K2SnBr6 (P21/c): theory against experiment

### Formation energy
| source | value | notes |
|---|---|---|
| expt. | -1214 kJ/mol, or -1.398 eV per atom | formation enthalpy, at 298 K, by solution calorimetry |
| r2SCAN+rVV10 | -1.363 eV/atom | calculated |
| r²SCAN | -1.366 eV/atom | calculated |
| PET-OMAD-S (machine-learned potential) | -1.319 eV/atom | calculated |
| PET-MAD-S 1.6 (machine-learned potential) | -1.495 eV/atom | calculated |
| PBE | -1.286 eV/atom | calculated |